Simulation summary

At the DFT-r2SCAN level, ordered In0.2Ga0.4Al0.4P in Imm2 shows a volume per atom of 21.3 A^3/atom.
At the DFT-PBEsol level, Cr3Au5 in Cmmm (-1.5% (001) biaxial strain) (remark: not the ground state) shows a volume per atom of 16.1 A^3/atom.
According to MS-B86bl, monoclinic NbTe2 in C2/m (+1.5% (010) biaxial strain) has a volume per atom of 27.8 A^3/atom. Experiment gives unstrained NbTe2 (C2/m) a volume of 26.20 Å³/atom (diffraction).
At the DFT-PBEsol level, Nb5Ir7 in Pmm2 (uniaxially strained by -1.2% along [010]) shows a volume per atom of 15.2 A^3/atom.